Nb3GaN (Cmcm), +0.8% biaxial strain in the (001) plane; hybrid DFT (HSE06); mean atomic volume: 14.5 Å3/atom
SrCaO₂ (P3̄m1); rigid-ion Morse (force field); mean atomic volume: 15.3 Å3/atom
Zn3SnHg2S6 (P1); PET-OMAD-S (machine-learned potential); mean atomic volume: 22.9 Å3/atom
Freon 12 (Fdd2); r2SCAN+D3(BJ); mean atomic volume: 18.8 Å3/atom
Sn4GeSi3 (P3m1), at 2 GPa; DFT (PBEsol); mean atomic volume: 26.1 Å3/atom
MgCu₂PbSe₄ (I4̄); DFT (r2SCAN); mean atomic volume: 24.8 Å3/atom
tin(IV) oxide (Fd3̄m); SevenNet-l3i5 (machine-learned potential); mean atomic volume: 15.4 Å3/atom; vs observed: SnO2 (P42/mnm): volume = 11.92 Å³/atom (diffraction)
SrSnO₂Br₂ (P4mm); r2SCAN+rVV10; mean atomic volume: 20.5 Å3/atom